First-principles data

When Y2Se3 (space group Fddd) is calculated with r2SCAN+rVV10, the volume is 28.6 A^3/atom.
We ran HSE06 on sulvanite Cu3TaS4 and found that its volume is 21.7 A^3/atom.
We ran r2SCAN on MoIr2Pt6 (space group P-31m) and found that its volume is 15.0 A^3/atom.
When BiSbO3(SeO4) (space group P-3) is calculated with r2SCAN+rVV10, the volume is 15.1 A^3/atom.
When RbPt3In5Ga (space group Pmmn) is calculated with r2SCAN, the volume is 24.9 A^3/atom.
When La2LuAlSi2O10 (space group P-1) is calculated with r2SCAN, the volume is 12.7 A^3/atom.
We ran r2SCAN+rVV10 on Sb8O11 (space group P3m1) and found that its volume is 18.1 A^3/atom.
When Na3OCl (space group Pm-3m) is calculated with r2SCAN, the volume is 17.8 A^3/atom. In experiments on it, the volume is 18.18 Å³/atom (diffraction).
We ran r2SCAN+rVV10 on (N2O)(CF4)2(PF5)5 (space group R3m) and found that its volume is 13.5 A^3/atom.
We ran r2SCAN on Mn40Fe15Be (space group P1) and found that its volume is 12.8 A^3/atom.
When Li7MgScHf6N12 (space group C2) is calculated with r2SCAN, the volume is 10.5 A^3/atom.
We ran r2SCAN on RbLiO2 (space group C2/m) and found that its volume is 14.2 A^3/atom.